formula; space group; method; computed Eg [eV]; experiment
Sc2Sn2O5; P21/c; r2SCAN+rVV10; 2.14; -
Zn2Sc2S5; R-3m; r2SCAN+rVV10; 0.40; -
MnFe2In3O9; Cmcm; r2SCAN+U; 1.82; -
BiS2; C2/m; r2SCAN+rVV10; 1.30; band gap = 1.1 eV (monoclinic high-pressure phase, powder, UV-Vis-NIR spectroscopy)